compound  symmetry  system  method  remark  volume [Å^3/atom]  measured
trigonal BaSi2  P-3m1  -0.8% uniaxial strain along [11-20]  rMS-RPBEl  -  26  unstrained BaSi2 (P-3m1): volume = 25.20 Å³/atom (diffraction)
LiNbO3-type magnesium metasilicate  -  P = 3 GPa  rMS-RPBEl  -  8  MgSiO3 (Pbca) at ambient pressure: volume = 10.43 Å³/atom (diffraction)
CuPt₅  Amm2  -  DFT-PBEsol  -  15  -
RhAgRb₂F₆  Fm3̄m  -  rev-vdW-DF2  -  17  -
Ca₃S₂Se  Immm  -  DFT (LDA)  -  22  -
Mg₂SrP₂O₈  P3̄  -  DFT-r2SCAN  -  14  -
SnMgSe2  P63mc  +1.6% uniaxial strain along [1-100]  BEEF-vdW  -  30  -
PtHf₂S₄Se₂  P3m1  -  PET-OMat-S+D3(BJ) (machine-learned potential)  -  21  -
PdCs₂H₄  P4₂/mnm  +1.2% axial strain in the [001] direction  PET-OMAD-S (machine-learned potential)  -  23  -
InAgTe₂O₈  C2/m  -  DFT-HSE06  -  17  -
CaTi2O4  Cmcm  -  MACE-MPA-0 (machine-learned potential)  -  11  volume = 10.87 Å³/atom (diffraction)
YLi₃As₂  C2/m  -  PET-MAD-S 1.6+D3(BJ) (machine-learned potential)  -  17  -
Si₂CN₄  Aea2  (001) biaxial strain, ε = -1%  SevenNet-0+D3(BJ) (machine-learned potential)  -  13  -
C₂F₆O₃  P1̄  P = 4.5 GPa  PET-OMat-S+D3(BJ) (machine-learned potential)  -  10  C2F6O3 (P-1) at ambient pressure: volume = 12.73 Å³/atom (diffraction)
TlLi₃  Fm3̄m  -  HISS  -  19  volume = 18.55 Å³/atom (diffraction)
AlInTiY  P4mm  -  DFT (LDA)  not the ground state  20  -
SrBa₂SeO₆  Fm3̄m  -  DFT-PBEsol  -  14  -
RbF2  I4/mmm  +1% uniaxial strain along [100]  DFT-HSE06  -  20  -
tetragonal silver thiogallate  -  (110) biaxial strain, ε = -1.5%  DFT-PBEsol  -  21  unstrained AgGaS2 (I-42d): volume = 21.15 Å³/atom (diffraction)
Sr₂SbSnAs  P2₁/m  -  DFT-PBEsol  -  33  -
Zn₂Ca₂Ba  Cmmm  -  DFT-PBEsol  -  32  -
Rb2K2Na4Se3S  I4mm  -  SevenNet-0 (machine-learned potential)  -  30  -
Ti₃Si₃Mo₂Ru₄  I4/mmm  -  DFT-HSE06  -  14  -
Ti₂Ru₂CN  Pm  -  PET-OMat-S (machine-learned potential)  -  12  -
Cu₅Ag  P4/mmm  -1.5% axial strain in the [110] direction  PET-OMAD-S (machine-learned potential)  -  12  -
bismuth oxysulfide  Pnnm  -0.5% axial strain in the [001] direction  DFT-PBEsol  -  17  -
Sr₄Te₃  R3̄m  P = 1.5 GPa  DFT-PBEsol  -  38  -
InFe₂MoN  P4/mmm  -  SevenNet-l3i5 (machine-learned potential)  -  12  -
ordered InP₀.₅Sb₀.₅  R3m  -  DFT-r2SCAN  -  30  -
rhombohedral Sb  R-3m  -  DFT (LDA)  -  30  volume = 29.96 Å³/atom (4 K, diffraction)
Zn₂HgCdS₄  Cm  -  DFT-r2SCAN  -  22  -
B1 radium selenide  -  -  DFT-PBEsol  -  38  -